chalcopyrite silver aluminum sulfide by DFT (PBEsol) → volume 21 Å³/atom; vs observed: volume 20.80 Å³/atom (diffraction)
CuSeY2 (space group Cmcm, No. 63), (1 0 0) surface plane, 3.9 Å thick film by DFT (r2SCAN) → mean distance to the nearest neighbour 2.752 Å, distance between the film's outermost nuclei 2.761 Å, shortest distance between two atoms 2.679 Å
rutile germanium dioxide, point defect Te_Ge, 1/8 substitution by hybrid DFT (HSE06) (remark: doubtful: it includes the strain energy of another functional's geometry) → substitution energy 4.9 eV
Au2BaCa2 (space group I4/mmm, No. 139) by hybrid DFT (HSE06) → density of states within about 0.2 eV of the Fermi level 0.507 states/eV per atom
Cd7HgS6Te2 (space group P3m1, No. 156), neutral point defect V_S (site 6 of 6), supercell size: 48 atoms, reference: pure elements by hybrid DFT (HSE06) (remark: doubtful: it includes the strain energy of another functional's geometry) → formation energy 2.3 eV
La3O6Sc (space group Amm2, No. 38), (0 1 0) surface plane, 14.0 Å thick film by DFT (PBEsol) (remark: doubtful: the cell's symmetry or starting geometry may have kept it from a lower structure) → surface energy 1.5 J/m2
MgNSc2 (space group P6_3/mmc, No. 194) by PET-OMAD-S (machine-learned potential) → volume 17 Å³/atom
AgNCO (space group Cmcm) by hybrid DFT (HSE06) → theoretical widest gap near the Fermi level 3.196 eV, theoretical gap between filled and empty levels 3.196 eV; vs observed: optical gap 4.0 eV (optical)
Mg2Mo3O8 (space group P63mc), In substituting for Mo, 1 in 6 by r2SCAN+D3(BJ) (remark: doubtful: it includes the strain energy of another functional's geometry) → substitution energy 2.5 eV
AlNi5 (space group P-62m, No. 189), point defect Hg_Al, 1/6 substitution by DFT (PBEsol) → density of states within about 0.4 eV of the Fermi level 1.431 states/eV per atom, spin polarisation near the Fermi level -25.54 %, net spin moment of the cell 7.005 μB, largest spin moment on one atom 0.289 μB
VGa2O4 (space group Imma), Nb substituting for V, 1 in 4 by DFT (PBEsol) → density of states within about 0.4 eV of the Fermi level 0.284 states/eV per atom, spin polarisation near the Fermi level -11.27 %, net spin moment of the cell 0.809 μB, largest spin moment on one atom 1.970 μB
Ca2Ge3Pt (space group P6/mmm, No. 191), point defect La_Ca (next to 8 Ge and 4 Pt), 1/8 substitution by DFT (r2SCAN) → density of states within about 0.4 eV of the Fermi level 0.270 states/eV per atom
CaPd2Sb (space group Pnma, No. 62), (1 0 0) surface plane, 11.3 Å thick film by DFT (r2SCAN) → work function 4.3 eV
Mn4Sn4Y3 (space group Immm, No. 71) by DFT (PBEsol) → Poisson's ratio (Hill average) 0.272, longitudinal speed of sound in a polycrystal 4.294 km/s, transverse speed of sound in a polycrystal 2.404 km/s, elastic Debye temperature 290.3 K
Mn2FeGaC (space group P2/m), Ge substituting for C, 1 in 6 by DFT (r2SCAN) → lattice constant a 3.865 Å, lattice constant b 4.000 Å, lattice constant c 4.017 Å, mean distance from the doped site to its 6 nearest neighbours 2.450 Å, change in volume per atom 3.195 %
CdO2Zn (space group Cmc2_1, No. 36), (0 1 0) surface plane, 12.6 Å thick film by HSE12 → theoretical band gap 1.7 eV
Cl6GeRbV (space group P312, No. 149) by hybrid DFT (HSE06) (remark: doubtful) → hole mass (harmonic mean over directions) 3.055 m_e
AuGaZr4 (space group P4/mcc, No. 124), (1 0 1) surface plane, 8.4 Å thick film by BEEF-vdW (remark: doubtful: it includes the strain energy of another functional's geometry) → surface energy 1.6 J/m2
As2Cd3CsPZn (space group Fmmm, No. 69) by DFT (r2SCAN) → mean distance from Cd to its 4 nearest neighbours 2.731 Å
F6Fr2KNi (space group I4/mmm, No. 139) by DFT (PBEsol) → lattice constant a 6.269 Å, lattice constant c 9.199 Å
β-KSiH3 (space group Pnma), neutral Si vacancy, 40-atom cell, from the pure elements by hybrid DFT (HSE06) → formation energy 1.1 eV
MoPd6Zn (space group P4/mmm), neutral Zn-on-Mo antisite, 32-atom cell by DFT-LDA → density of states within about 0.4 eV of the Fermi level 0.712 states/eV per atom
HZO (HfZrO4) (space group I4_1/amd, No. 141), neutral point defect V_Zr, supercell size: 24 atoms, reference: pure elements by DFT (PBEsol) (remark: doubtful) → formation energy 16.2 eV
Hf3ScZn8 (space group P3m1, No. 156), neutral point defect C_i, supercell size: 36 atoms, reference: pure elements by MACE-MPA-0 (machine-learned potential) → formation energy 0.9 eV